Within the study of doping limits (r2SCAN, against HSE06's band edges), monoclinic AlBeLiSi<sub>3</sub>As<sub>6</sub> (No. 4) is found to have a p-type dopability limit above the valence band edge of 0.74 eV, an E<sub>CBM</sub> − E<sub>pin</sub> for n-type doping of 0.55 eV and a lower of the two doping limits, each measured into the gap from its band edge of 0.55 eV. triclinic CO<sub>2</sub>TeF<sub>6</sub> (No. 2) was studied in r2SCAN+rVV10, where its volume equals 14.2 Å³/atom. Within r2SCAN+U, orthorhombic strontium calcium iron oxide Sr<sub>5</sub>CaFe<sub>4</sub>O<sub>12</sub> (No. 38) is found to have a largest atom-resolved magnetic moment of 3.75 μ_B, a saturation magnetization of 0.00 T and an energy of the lowest non-ferromagnetic order relative to the ferromagnetic state of -206 meV per magnetic atom. Within r²SCAN, a (211)-oriented surface of orthorhombic potassium gallium oxide KGa<sub>3</sub>O<sub>5</sub> (No. 19) (remark: may be polar) is found to have a surface energy σ of 0.94 J/m². Within derived from a search for surface states (r2SCAN), triclinic Sr<sub>4</sub>Be<sub>4</sub>P<sub>4</sub>O<sub>19</sub>H<sub>3</sub>F (No. 1) (remark: may differ on a face or cut of like energy) is found to have a semilocal E<sub>g</sub>(surface)/E<sub>g</sub>(bulk) of 80 %. Within r²SCAN, a (0001)-oriented surface of hexagonal sodium tantalum nitride NaTa<sub>2</sub>N<sub>3</sub> (No. 194) (remark: may be polar) is found to have a surface energy σ of 1.22 J/m². Ag (Cmmm) was studied in r2SCAN+rVV10, where its Wulff-averaged surface energy equals 1.06 J/m², its percentage of total facet area from the dominant form in the equilibrium morphology equals 30 %, its equilibrium crystal shape (ECS) flatness equals 1.02, its elongation of the Wulff shape equals 1.16, its sphericity of the Wulff shape equals 0.94 and its E<sub>f</sub> of a 5 nm nanoparticle equals 0.244 eV atom⁻¹. In experiments on Ag (Fm-3m), the mean surface energy is 1.1 J/m² (solid-vapour, at the melting point). Within r²SCAN, tetragonal zirconium phosphide Zr<sub>3</sub>P (No. 86) is found to have a K<sub>0</sub> of 129 GPa. Within r2SCAN0, monoclinic MgY<sub>2</sub>SiO<sub>6</sub> (No. 14) is found to have a calculated band-gap energy of 8.64 eV. Within r²SCAN, a (100)-oriented surface of tetragonal lead lanthanum sulfide PbLa<sub>2</sub>S<sub>4</sub> (No. 122) is found to have a surface energy σ of 0.49 J/m². A (210)-oriented surface of tetragonal rhodium titanium vanadium oxide RhTiVO<sub>6</sub> (No. 102) was studied in r2SCAN+U (remark: may be polar), where its surface energy σ equals 1.21 J/m². Within HSE06 (on a learned potential's structures, which DFT didn't relax again where its forces were small, with any size correction from that potential's own relaxations, and in HSE06's lattice), CaFeTi(PO4)3 (R3c) is found to have a HSE06 3D percolation barrier for interstitial H migration of 0.96 eV. Within HSE06, orthorhombic hafnium oxide HfO<sub>2</sub> (No. 61) is found to have a calculated smallest valence-to-conduction band separation at the same k-point of 5.68 eV. In experiments on HfO2 (monoclinic, P21/c), the smallest direct gap is 5.61 eV (powder, 300 K, diffuse reflectance). rhombohedral lutetium indium selenide LuIn<sub>3</sub>Se<sub>6</sub> (No. 146) (spin polarization neglected) was studied in r2SCAN+rVV10, where its ρ<sub>calc</sub> equals 6.36 g/cm^3 and its cohesion energy equals 3.84 eV atom⁻¹. Within r²SCAN, a (130)-oriented surface of orthorhombic calcium aluminum oxide CaAl<sub>4</sub>O<sub>7</sub> (No. 63) is found to have a surface energy σ of 1.01 J/m². Within r²SCAN, cubic tungsten oxide WO<sub>3</sub> (No. 227) is found to have a volume of 16.8 Å³/atom. In experiments on WO3 (P21/c), the volume is 13.22 Å³/atom (diffraction). cubic intermetallic YbPtAuIn (No. 216) was studied in PBEsol, where its magnetic moment equals 0.00 μ_B/atom. Within r²SCAN, the (112) surface of Pd5Pt4Bi (I4/mmm) is found to have a surface energy σ of 1.55 J/m². A (10-12)-oriented surface of trigonal zinc tantalum oxide Zn<sub>4</sub>Ta<sub>2</sub>O<sub>9</sub> (No. 165) was studied in r²SCAN, where its surface energy σ equals 0.96 J/m². Within r²SCAN, tetragonal Mg<sub>8</sub>Ge<sub>3</sub>SiO<sub>16</sub> (No. 115) is found to have a formation enthalpy of -2.68 eV atom⁻¹. Within HSE06, cubic Ge<sub>3</sub>N<sub>4</sub> (No. 220) is found to have a calculated smallest valence-to-conduction band separation at the same k-point of 3.39 eV. orthorhombic gallium aluminum nitride Ga<sub>2</sub>AlN<sub>3</sub> (No. 44) was studied in r2SCAN+rVV10, where its modulus of rigidity equals 118 GPa and its Young's modulus E equals 297 GPa. Within r²SCAN, wurtzite BP is found to have a calculated band-gap energy of 1.19 eV. In the lab, BP (zinc blende, F-43m) shows a band gap of 2.0 eV. KLiBa2Ge4Te (P-42m) was studied in r2SCAN+rVV10, where its volume equals 33.0 Å³/atom.